First-principles data

A-type La2O3 by DFT (LDA) => computed band gap 3.73 eV; vs expt.: band gap 6.0 eV (indirect, approximate)
ScGa2Al3 (space group P-4m2) by LDA (VWN) => computed band gap 0.00 eV
Cd3Sb2S4Te2 (space group R-3m), at the lattice parameters of Ca3Sb2S4Te2 by DFT-HSE06 => computed band gap 1.05 eV
AlSb (space group F-43m), [110] axis strained uniaxially by +1% by DFT-r2SCAN => computed band gap 1.41 eV; vs expt.: unstrained AlSb (zincblende, F-43m): band gap 1.6 eV (0 K)
WV4C5 (space group P-6m2) by DFT-PBEsol => computed band gap 0.00 eV
Ge2BiNbO6 (space group R3) by DD-RSH-CAM => computed band gap 3.08 eV
Cd4S3Se (space group I4/mmm), -2% uniaxial strain along [100] by DFT-HSE06 => computed band gap 0.76 eV
ScAg3As2O8 (space group C2/m), at 4 GPa by M06-2X => computed band gap 6.12 eV
SnGeHfO6 (space group P312) by DFT-HSE06 => computed band gap 3.60 eV
GaNbO4 (space group F-43m), at the lattice parameters of AlNbO4 by mBEEF => computed band gap 5.46 eV
NbAs2 (space group C2/m), (100) plane strained biaxially by +1.5% by DFT-HSE06 => computed band gap 0.00 eV; vs expt.: unstrained NbAs2 (C2/m): band gap 0 eV (a metal, no gap)
BiSbTe3 (space group P2/m), at 1.5 GPa by DFT (LDA) (remark: doubtful: the gap is so narrow that the bands may be crossed or inverted) => computed band gap 0.07 eV
Mg2Zn3S2Te3 (space group R3m) by PBE0+SOC => computed band gap 1.95 eV
AuGaO2 (space group R-3m) by DFT-PBEsol => computed band gap 0.00 eV
TiAuAl2 (space group P4/mmm) by BLYP => computed band gap 0.00 eV
AlMoPt6 (space group P4/mmm) by DFT-HSE06 => computed band gap 0.00 eV
InAlTe2 (space group I4/mcm) by SG4 => computed band gap 0.00 eV
BaSrGa2 (space group P4/mmm) by PBEsol+D3(BJ) => computed band gap 0.00 eV
SrPt2Al (space group R-3m) by HSE12s => computed band gap 0.00 eV
Pb3Te4 (space group R-3m) by r2SCAN+rVV10 => computed band gap 0.00 eV
CaCo3B2 (space group P6/mmm) by DFT (LDA) => computed band gap 0.00 eV
Sc2TiMnAu8 (space group I4/mmm) by v2-sregTM => computed band gap 0.00 eV
NaIrSe2 (space group R3m), at the lattice parameters of NaIrS2 by DFT (LDA) => computed band gap 0.51 eV
InGa2P2As (space group P1) by DFT-r2SCAN => computed band gap 1.31 eV
LaAlSeS (space group Pm), +1.6% biaxial strain in the (001) plane by DFT-PBEsol => computed band gap 0.24 eV
β′-CuZn by DFT-r2SCAN => computed band gap 0.00 eV; vs expt.: band gap 0 eV (metallic, no gap)
Ti2MoRuN2 (space group Imm2) by vdW-DF-C09 => computed band gap 0.00 eV
B2 MnPd, (110) plane strained biaxially by +2% by DFT (LDA) (remark: not the ground state) => computed band gap 0.00 eV; vs expt.: unstrained MnPd (P4/mmm): band gap 0 eV (metallic, no gap)
Ag2HgSiS2Se2 (space group C2) by DFT-PBEsol => computed band gap 0.28 eV
CePdAs (space group P63/mmc) by DFT-HSE06 => computed band gap 0.00 eV
K2NaBi (space group P63/mmc) by r2SCAN+D3(BJ)-ATM => computed band gap 0.43 eV
CdHOBr (space group P63mc) by DFT-r2SCAN => computed band gap 2.17 eV